r2SCAN+rVV10 run on RbHgSb (space group P63/mmc) (remark: without spin-orbit coupling) finished: computed bandgap energy = 0.00 eV
r2SCAN+rVV10 run on monoclinic BaCuSiTe₃ (space group Pc, monoclinic) finished: computed bandgap energy = 1.64 eV; vs observed: BaCuSiTe3 (monoclinic): band gap 1.65 eV
HSE run on tetragonal Sr₂ZnGe₂O₇ (space group P-42₁m, tetragonal) finished: computed bandgap energy = 4.99 eV; vs observed: band gap 4.31 eV (powder, 295 K, diffuse reflectance)
HSE run on TlSmS2 (space group R-3m) (remark: 4f levels left out) finished: computed bandgap energy = 2.19 eV
r2SCANh run on cubic Mg₆TiO₈ (space group Fm-3m, cubic) finished: computed bandgap energy = 5.14 eV
r2SCANh run on orthorhombic Hf₃InN (space group Cmcm, orthorhombic) finished: computed bandgap energy = 0.00 eV
r²SCAN run on orthorhombic Y₄MgO₆ (space group Cmcm, orthorhombic) finished: computed bandgap energy = 0.00 eV
HSE run on orthorhombic YSBr (space group Pmmn, orthorhombic) finished: computed bandgap energy = 3.88 eV
HSE run on kukharenkoite-(La) (Ba₂La(CO₃)₃F) finished: computed bandgap energy = 6.60 eV
HSE run on orthorhombic SnGe₂O₆ (space group Ibam, orthorhombic) finished: computed bandgap energy = 4.60 eV
G0W0 with spin-orbit coupling run on monoclinic Ag₂HgGeSe₂S₂ (space group C2, monoclinic) finished: computed bandgap energy = 1.05 eV
GW (G0W0@r2SCAN) run on cubic Cd₃BeS₄ (space group P-43m, cubic), start: r²SCAN finished: computed bandgap energy = 3.14 eV
G0W0 with spin-orbit coupling run on monoclinic Ba₂GeP₂ (space group P2₁/c, monoclinic) finished: computed bandgap energy = 1.09 eV
r²SCAN run on orthorhombic Mg₃₂Pt₁₆GaSn₁₅ (space group Fmm2, orthorhombic) finished: computed bandgap energy = 0.00 eV
r²SCAN run on monoclinic Sc₄SeS₄ (space group C2/m, monoclinic) finished: computed bandgap energy = 0.00 eV
HSE run on monoclinic BiAl(BO₃)₂ (space group C2, monoclinic) finished: computed bandgap energy = 5.55 eV
HSE run on In2ThSe3 (space group P21/m) finished: computed bandgap energy = 1.41 eV
HSE run on orthorhombic Ni₂NbBO₆ (space group Pnma, orthorhombic) finished: computed bandgap energy = 4.51 eV
HSE run on TlLaHfO4 (space group P4/nmm) finished: computed bandgap energy = 3.02 eV
r2SCANh run on MgO (space group Fm-3m) finished: computed bandgap energy = 6.64 eV; vs observed: band gap 7.8 eV
r2SCAN+U run on Cu2MgO3 (space group Pmmn) finished: computed bandgap energy = 2.03 eV; vs observed: band gap 1.0 eV
r²SCAN run on rhombohedral Ba₂Pd₅Au₁₂ (space group R-3m, rhombohedral) finished: computed bandgap energy = 0.00 eV
HSE run on orthorhombic Gd₃AlO₆ (space group Cmc2₁, orthorhombic) finished: computed bandgap energy = 5.82 eV
r²SCAN run on monoclinic NdTaO₄ (space group C2/c, monoclinic) (remark: 4f levels left out) finished: computed bandgap energy = 4.58 eV
r2SCAN+rVV10 run on tetragonal Cu₂BeSiTe₄ (space group I-4, tetragonal) finished: computed bandgap energy = 0.81 eV
HSE run on tetragonal NaAg₇Ta₄Nb₄O₂₄ (space group I4mm, tetragonal) finished: computed bandgap energy = 2.82 eV
HSE run on BiIn7Se20 (space group Cm) finished: computed bandgap energy = 1.49 eV
HSE run on orthorhombic BiTaO₄ finished: computed bandgap energy = 4.46 eV; vs observed: BiTaO4 (P-1): band gap 3.06 eV (powder, UV-vis diffuse reflectance)
r²SCAN run on orthorhombic CrCo₅ (space group Amm2, orthorhombic) finished: computed bandgap energy = 0.00 eV
DD-r2SCANH with spin-orbit coupling run on monoclinic Li₂In₂SiS₆ (space group Cc, monoclinic) finished: computed bandgap energy = 3.94 eV; vs observed: band gap 3.61 eV
HSE run on K2Ti2O5 (space group C2/m) finished: computed bandgap energy = 5.04 eV
HSE run on orthorhombic K₃AuGe₄ (space group Pmmn, orthorhombic) finished: computed bandgap energy = 1.19 eV